First-principles data

Formula	Space group	lab value	Functional	Mean atomic volume [A^3/atom]
NbSe	P-6m2	-	r2SCAN meta-GGA	17.9
ScTc3C	Pm-3m, no. 221	-	DFT (PBEsol)	13.7
BiAlWO6	P312, no. 149	-	HSE06 hybrid DFT	12.2
NbO2(OCN)	Pc	-	rev-vdW-DF2	15.0
niobium(III) nitride	P-62m, no. 189	NbN (Fm-3m): volume 10.57 Å³/atom (diffraction)	DFT (PBEsol)	11.2
Cs3MgH5	I4/mcm, no. 140	volume 24.90 Å³/atom (diffraction)	r2SCAN+rVV10	23.7
BaTl5	P6/mmm, no. 191	-	DFT (PBEsol)	32.3
KLi2TaS4	I-42m, no. 121	-	r2SCAN+rVV10	23.3
Chevrel-phase NaMo6Se8	-	volume 20.66 Å³/atom (300 K, diffraction)	r2SCAN meta-GGA	21.4
La3Th	I4/mcm, no. 140	-	r2SCAN+rVV10	34.2
Fe2PtCu	P4/mmm, no. 123	-	r2SCAN meta-GGA	13.0
Bi2Te	P-3m1	-	r2SCAN+rVV10	33.4
lead bromide hydroxide	R3m, no. 160	-	r2SCAN meta-GGA	20.3
RbAu(IO3)4	C2, no. 5	volume 16.34 Å³/atom (293 K, diffraction)	r2SCAN meta-GGA	16.7
RbAuCl2	I4/mcm, no. 140	-	r2SCAN+rVV10	28.8
K4Cu3Sn20	R3, no. 146	-	DFT (PBEsol)	31.2
Li3Au(OH)2	Pmmn, no. 59	-	r2SCAN+D4	11.9
CsSrPS4	Pnma, no. 62	-	r2SCAN+rVV10	27.8
Zr5AlC3H	P3m1	-	r2SCAN meta-GGA	14.9
TiWC2	P63/mmc	-	DFT (PBEsol)	9.9
Ba3Ca2Au2Te2	R-3m	-	r2SCAN+rVV10	37.8
Bi6O4S5	I4/mmm	-	r2SCAN+rVV10	20.3
ThBi4Te	P4/nmm, no. 129	-	vdW-DF-cx	31.9
KInBr2	Pmmn, no. 59	-	vdW-DF-cx	35.5